| compound | space group | case | experimental value | method | volume [Å³ per atom] |
|---|---|---|---|---|---|
| tetragonal Cs₂GeCl₄Br₂ | I4/mmm, #139 | - | - | MS-PBEl | 37 |
| Li2CuBi | F-43m | - | - | PET-OMat-S (machine-learned potential) | 17 |
| tetragonal intermetallic SrTi₂Ir₃ | P4/mmm, #123 | - | - | SevenNet-l3i5 (machine-learned potential) | 18 |
| monoclinic intermetallic Ir₂Au₅ | C2/m, #12 | - | - | HISS | 16 |
| Heusler LiIrGa₂ | - | - | volume 13.53 Å³/atom (diffraction) | MS2 | 14 |
| Mg4ZnS3Se2 | R3m | +0.5% biaxial strain in the (0001) plane | - | PBEsol | 23 |
| cubic intermetallic MgYAu₂ | Fm3̄m, #225 | - | - | PBEsol | 20 |
| monoclinic Ba₂Ag₅SbSe₅S | Cm, #8 | - | - | r2SCAN | 26 |
| monoclinic ZrS₂ (zirconium sulfide) | P2₁/m, #11 | - | - | SCAN | 20 |
| trigonal ordered In₀.₂₅Ga₀.₇₅Te₀.₇₅S₀.₂₅ | P3m1, #156 | +2% equibiaxial strain in (0001) | - | PET-OMAD-S+D3(BJ) (machine-learned potential) | 28 |
| ZrWSe3Te | P3m1 | - | - | rVV10 | 25 |
| tetragonal SnCdSe₂ (tin cadmium selenide) | P4̄m2, #115 | - | - | vdW-DF-C09 | 33 |
| ZrRu2Si | Fm-3m | -2% uniaxial strain along [001] | - | BLYP | 16 |
| orthorhombic InS (indium sulfide) | Pnnm, #58 | +1% equibiaxial strain in (100) | unstrained InS (Pnnm): volume 23.29 Å³/atom (diffraction) | optB88-vdW | 25 |
| arsenopyrite-type FeAsTe | - | -2% axial strain in the [010] direction | - | HISS | 17 |
| Cr3Si-type V₃Au | - | - | V3Au (Pm-3m): volume 15.57 Å³/atom (diffraction) | MACE-MPA-0 (machine-learned potential) | 15 |